{"compound": "Ta3CN2", "space_group": "Pmm2, #25", "system": "neutral V(Ta) center (site 3 of 4), 24-atom cell", "method": "PBEsol", "density of states N(E) averaged over approximately E_F ± 0.4 eV [states/eV per atom]": 0.338}
{"compound": "HfTiSi2", "system": "(100) thin film, about 7 Å thick (on the ordered crystal's own axes), with W for the outermost Ti", "method": "PBEsol", "workfunction [eV]": 4.2}
{"compound": "HfSiO4", "space_group": "F-43m", "system": "(110) surface, 11.6 Å film", "method": "PBEsol", "surface energy γ [J/m^2]": 1.6}
{"compound": "SiGe", "space_group": "P3m1, #156", "system": "(11-20)-oriented surface, 7.9 Å film, hydrogen-capped", "method": "HSE06@PBE", "CBM depth below vacuum [eV]": 3.2}
{"compound": "hafnium nitride", "space_group": "I4/mmm, #139", "system": "neutral H(i) center, under -1% of biaxial strain in the (001) plane, 32-atom cell, Hf-rich", "method": "PBE", "remark": "doubtful: it includes the strain energy of another functional's geometry", "E_form [eV]": 1.6}
{"compound": "strontium tellurite", "space_group": "P2_1/m, #11", "method": "SevenNet-0+D3(BJ) (machine-learned potential)", "volume per atom [Å³ per atom]": 16, "measured": "SrTeO3 (C2): volume = 17.89 Å³/atom (295 K, diffraction)"}
{"compound": "PbSeO3", "space_group": "P21/m", "system": "sheet, 2 layers", "method": "r2SCAN", "ionization energy [eV]": 6.1}
{"compound": "Ni2Cu3Au3", "space_group": "P2/m, #10", "method": "LDA", "average distance d_avg from Cu to the 12 nearest atoms [Å]": 2.651, "average distance d_avg from Au to the 12 nearest atoms [Å]": 2.657}
{"compound": "Sr6AlInN6", "space_group": "P-6, #174", "method": "B3LYP", "remark": "doubtful: it includes the strain energy of another functional's geometry", "enthalpy of mixing ΔH_mix from the P63/m end members Sr3AlN3 and Sr3InN3 [meV atom⁻¹]": 5.293}
{"compound": "Na2PtH4", "space_group": "I4/mmm, #139", "method": "r2SCAN", "ΔE_f [eV per atom]": -0.4}
{"compound": "TiSnSe2Te2", "space_group": "Pm, #6", "method": "r²SCAN+rVV10", "remark": "doubtful", "density of states N(E) averaged over approximately E_F ± 0.2 eV [states/eV per atom]": 0.255}
{"compound": "monoclinic InGaO3", "space_group": "C2/m, #12", "system": "(1 0 0)-oriented surface, 19.0 Å film", "method": "PBE", "ionization energy [eV]": 6.6}